First-principles data

According to PW91, ordered CoGe0.4Si0.6 (No. 123) has a mean density of states in a window of roughly ±0.2 eV centred on E_F of 0.587 states/eV per atom, a spin polarization around the Fermi energy of -26.28 % and a largest on-site spin moment of 0.679 μ_B. At the GFN1-xTB (tight binding) level, Cu (Fm-3m) shows a volume per atom of 14 A^3/atom. When Cu (Fm-3m) is measured, the volume is 11.83 Å³/atom (diffraction). According to PBE+rVV10L, a sheet of MgS2Sn (remark: doubtful) has an E_vac − E_VBM of 6.1 eV. According to DFT (PBEsol), SnSi3O8 (Pmmm) has a calculated VBM–CBM gap of 2.7 eV. According to PBE+U, Ag2F18LiNi6 (No. 150) has a lattice parameter a of 8.980 Å and a length of lattice vector c of 4.579 Å. At the PBE+D3(BJ) level, ZrTe2 (P63/mmc) shows a mean density of states in a window of roughly ±0.4 eV centred on E_F of 0.492 states/eV per atom and an energy per atom referenced to the Cmce structure of 95.35 meV/atom. At the MACE-MPA-0 (machine-learned potential) level, FePt (Pm-3m) (on the lattice of FeCo) (remark: without LO-TO splitting) shows a maximum zone-center phonon frequency (no LO-TO splitting) of 293 cm^-1. At the DFT (PBEsol) level, Fe2MnNi6Pd3 (No. 25) (biaxially strained by +2.4% in the (001) plane) shows a net magnetization of 1.2 μB per atom.